Simulation summary

Task: estimate the DFT-HSE06 result for monoclinic CsK2O7RbV2 (space group C2/m).
Answer: calculated electronic band gap 5.1 eV

Q: What does DFT-HSE06 give for CuRhSiS4 (space group Imma)?
A: The calculated electronic band gap is 1.8 eV.

Task: estimate the DFT-HSE06 result for tetragonal CuKNa2O2 (space group I4mm).
Answer: calculated electronic band gap 3.3 eV

Task: estimate the GW (G₀W₀@r2SCAN) result for 2H-AgGaO2.
Answer: calculated electronic band gap 2.2 eV
In experiments on AgGaO2 (R-3m), the optical gap is 2.38 eV (optical onset).

Task: estimate the DFT-HSE06 result for triclinic C12H8Cl2N2O4S (space group P-1).
Answer: calculated electronic band gap 3.2 eV

Q: What does DFT-HSE06 give for monoclinic VF3·2H2O (space group P21/c)?
A: The calculated electronic band gap is 3.6 eV.

Task: estimate the DFT-HSE06 result for monoclinic BeCl3In (space group C2/m).
Answer: calculated electronic band gap 3.9 eV

Task: estimate the r2SCAN+rVV10 result for Sr4BiTe3 (space group Pm-3m).
Answer: calculated electronic band gap 0.0 eV

Q: What does DFT-r2SCAN give for monoclinic Ag2F8PbTi (space group P2/m)?
A: The calculated electronic band gap is 2.0 eV.

Q: What does r2SCAN+U give for hexagonal CeH3O12S3 (space group P63)?
A: The calculated electronic band gap is 2.0 eV.

Q: What does r2SCAN+rVV10 give for orthorhombic C10H10Cl6N2Pt (space group Ibam)?
A: The calculated electronic band gap is 1.9 eV.

Q: What does DFT-HSE06 give for tetragonal AgCuSiTe4Zn (space group I-4)?
A: The calculated electronic band gap is 1.0 eV.